- CaMgS2 (space group P4/mmm): LDA (remark: without LO-TO splitting) highest phonon wavenumber at q = 0 (without LO–TO splitting) 334 cm^-1
- Pt2Ag (space group P-3m1): r2SCAN+SOC V/N 15.8 Å^3/atom
- HgPb2S6Sn3 (space group #8): SevenNet-l3i5 (machine-learned potential) frequency of the lowest Γ-point optical mode (negative values denote imaginary frequencies) 24.84 cm^-1
- Mg3Zn3SeTe5 (space group P3m1): LDA calculated band gap 0.53 eV
- PSc2Sn (space group #63): PBEsol V/N 20.8 Å^3/atom
- Ca2O3Sr (space group #164): rigid-ion Morse (force field) (remark: without LO-TO splitting) highest phonon wavenumber at q = 0 (without LO–TO splitting) 542 cm^-1
- LaO6TaTi (space group #163), under biaxial strain of +1% in the (0001) plane: HSE06+BSE (remark: doubtful) binding energy of the first direct exciton 0.844 eV, EX (lowest bright state) 4.380 eV, index of refraction at 589 nm (excitons included) 2.239
- GaNbO4 (space group I-4): PET-OMAD-S (machine-learned potential) elastic stiffness c44 22.77 GPa, isotropic Poisson ratio (VRH) 0.414, longitudinal sound speed in the polycrystalline material 6.679 km/s, transverse acoustic velocity vT in polycrystalline form 2.556 km/s, elastic Debye temperature θD 295.1 K
- Rb4SSe3 (space group #156): MACE-MPA-0 (machine-learned potential) V/N 39.0 Å^3/atom
- AgInSc (space group #38): SOGGA V/N 20.0 Å^3/atom
- PRhZr (space group #216): PBEsol+DMFT largest long-lived d-shell local moment in the paramagnetic state 0.049 Bohr magnetons, largest equal-time local magnetic moment of any d shell 1.197 Bohr magnetons
- ScHfTi2O4 (space group P2/m): HSEsol calculated band gap 0.00 eV
- GaRu3Sc2 (space group #65): r2SCAN+SOC density of states N(E) averaged over approximately EF ± 0.2 eV 0.838 states/eV per atom
- AgBiIn2S2 (space group #119): r2SCAN heat of formation -0.31 eV atom⁻¹
- As4CdSi2Zn (space group #82), under biaxial strain of -1% in the (100) plane: PBEsol V/N 22.2 Å^3/atom
- Al2Hf (space group #65): HSE06 heat of formation -0.48 eV atom⁻¹
- CO3Sb (space group #166): r2SCAN+D3(BJ) calculated direct gap Eg,dir 2.112 eV
- MoSi2-type AlAu2, under biaxial strain of -1% in the (001) plane: PBEsol density of states N(E) averaged over approximately EF ± 0.2 eV 0.231 states/eV per atom, average Fermi velocity 11.65 10⁵ m/s, strain energy per atom 1.638 meV per atom, mean in-plane stress (negative in compression) -1.589 GPa
- K2SnSrTe4 (space group #121), -1.5% [100] uniaxial strain: SevenNet-0+D3(BJ) (machine-learned potential) strain energy per atom 0.629 meV per atom, stress along the uniaxial loading direction (positive for tension) -0.396 GPa
- HfLi3NaS4 (space group #215): PBEsol electron band mass 1.03 m₀
- SrIn2O4 (space group Ama2): r2SCAN V/N 17.5 Å^3/atom; vs expt.: SrIn2O4 (Pnma): volume = 13.10 Å³/atom (diffraction)
- SiTi3Zn2 (space group #123): r2SCAN room-temperature resistivity 27.4 μΩ·cm
- Ag3In (space group #194), in the unit cell of Pd3In: PBEsol density of states N(E) averaged over approximately EF ± 0.2 eV 0.267 states/eV per atom
- RhIn2 (space group I4/mcm): WC density of states N(E) averaged over approximately EF ± 0.4 eV 0.508 states/eV per atom
- Fr5CuO2Te (space group P4/mmm), -1% biaxial strain in the (110) plane: HSE06 frequency of the lowest Γ-point optical mode (negative values denote imaginary frequencies) 24.90 cm^-1
- Ga2Ru (space group #70): r2SCAN calculated band gap 0.27 eV; vs expt.: optical gap = 0.85 eV (298 K)
- AlNiTa4 (space group #97): rMS-RPBEl V/N 16.2 Å^3/atom
- ilmenite-type ZnSnO3 (space group R-3), +2.4% uniaxial strain along [0001]: rigid-ion Morse (force field) strain energy per atom 3.941 meV per atom, stress along the uniaxial loading direction (positive for tension) 4.643 GPa
- Hf2S4Se4SnZr (space group #12): vdW-DF density of states N(E) averaged over approximately EF ± 0.4 eV 0.190 states/eV per atom
- AlIn3N3P (space group #156): PET-MAD-S 1.6 (machine-learned potential) V/N 16.6 Å^3/atom
- Pb2Ge2STe3 (space group R3m): LDA electron band mass 0.21 m₀
- GaLa (space group #11): r2SCAN V/N 28.1 Å^3/atom